Computed values

HfSSe (space group P-3m1), neutral S vacancy, 24-atom cell, from the pure elements by PET-OMat-S+D3(BJ) (machine-learned potential) -> ΔE_f 4.14 eV
In2GeSiO7 (space group Cm), neutral O vacancy (site 4 of 5), 33-atom cell, from the pure elements by SevenNet-l3i5 (machine-learned potential) -> ΔE_f 3.64 eV
AuCuSn2 (100) surface (space group #58), 10.5 Å thin film by PBEsol -> calculated energy band gap 0.00 eV
CdHgTe3Zn (space group #44) by r2SCAN -> cell volume per atom 33.0 Å^3/atom
Ba2GeO6Re (space group #164) by SevenNet-0 (machine-learned potential) -> ΔE_f -2.09 eV per atom
2H-elemental silver, substitutional indium atom (In_Ag), 2.78% In-doped by PBE -> lattice parameter a 2.937 Å, c-axis lattice parameter 4.820 Å, average bond length at the dopant site (12 nearest neighbors) 2.963 Å, lattice volume change on a per-atom basis 0.559 %
TiSnO4 (space group I-4m2), (100) surface, 7.6 Å film by LDA -> mean nearest-neighbor separation 1.903 Å, distance between the top and bottom atomic planes of the slab 6.476 Å, minimum nearest-neighbour distance 1.758 Å
Al3InN6Sc2 (space group #8), neutral indium-on-aluminum antisite (In_Al) (site 2 of 3), 36-atom simulation cell, with respect to the elemental phases by SevenNet-l3i5+D3(BJ) (machine-learned potential) -> ΔE_f 3.54 eV
GeSiW (010) surface (space group #65), 8.0 Å thin film by LDA -> mean nearest-neighbor separation 2.530 Å, distance between the top and bottom atomic planes of the slab 7.089 Å, minimum nearest-neighbour distance 2.408 Å
HfN8Si3Zr2 (space group #1) by PBE -> m_h* (harmonic average over directions) 1.506 mₑ
In5NAs4 (space group R3m), (11-20) surface, 4.2 Å film by LDA -> electron affinity (EA) 4.01 eV
HfN3TiZr (space group #5), substitutional boron impurity at the nitrogen site (B_N) (site 2 of 3), 1 in every 15 substituted by r2SCAN -> lattice parameter a 5.502 Å, unit-cell edge length b 9.508 Å, c-axis lattice parameter 3.171 Å, average bond length at the dopant site (6 nearest neighbors) 2.236 Å, lattice volume change on a per-atom basis 1.255 %
As4Ga3In (010) surface (space group #8), 6.2 Å thin film by revTPSS -> calculated energy band gap 0.95 eV [experimental value: In0.25Ga0.75As (alloy, F-43m): band gap = 1.18 eV (film, strained on GaAs, optical measurement)]
MoS4V (space group #59) by LDA -> cell volume per atom 16.3 Å^3/atom
3R-niobium diselenide, two-dimensional (2D) nanosheet, 4L by LDA (remark: doubtful: the result may have an error that comes from the set-up or the analysis) -> WF 5.88 eV [experimental value: NbSe2 (P63/mmc): work function = 5.9 eV]
CrSiTe3 (chromium silicon telluride) (space group #148), two-dimensional (2D) nanosheet, 2L by PBE -> calculated energy band gap 0.61 eV [experimental value: bulk CrSiTe3 (layered rhombohedral R-3): band gap = 0.4 eV (single crystal, 300 K, UV-visible absorption)]
CSSiZn, (11-20)-cut slab, with a thickness of about 8 Å, orientation given in the ordered crystal's own axes by PBEsol -> calculated minimum direct band gap 0.956 eV
WZ aluminum arsenide (10-10) surface, 13.9 Å thin film by SCAN (remark: doubtful: it includes the strain energy of another functional's geometry) -> surface energy γ 0.79 J m⁻²
O6Sr2TiZr (100) surface (space group #87), 8.4 Å thin film by PBE -> electron affinity (EA) 3.17 eV
Lu2Si3N4O3 (space group P-421m), (100) surface, 3.8 Å film by PBEsol -> electron affinity (EA) 2.88 eV
zinc blende GeSi (110) surface, H-capped slab of thickness 7.9 Å by optB88-vdW (remark: doubtful: it includes the strain energy of another functional's geometry) -> surface energy referenced to the bulk and molecular H2 0.266 J m⁻²
cubic cobalt hexafluorozirconate (space group #225), substitutional scandium impurity at the zirconium site (Sc_Zr), 1 in every 4 substituted by r2SCAN (remark: doubtful: the cells may be in different spin or electronic states, so their differences needn't come from the stated change) -> energy of substitution 0.26 eV
NbSi4Ti (space group #22) by PBE -> cell volume per atom 14.5 Å^3/atom
MgO (magnesia), (001) face, 12.6 Å thin film by r²SCAN+rVV10 -> electron affinity (EA) 1.23 eV [experimental value: MgO (Fm-3m): electron affinity = 1.2 eV]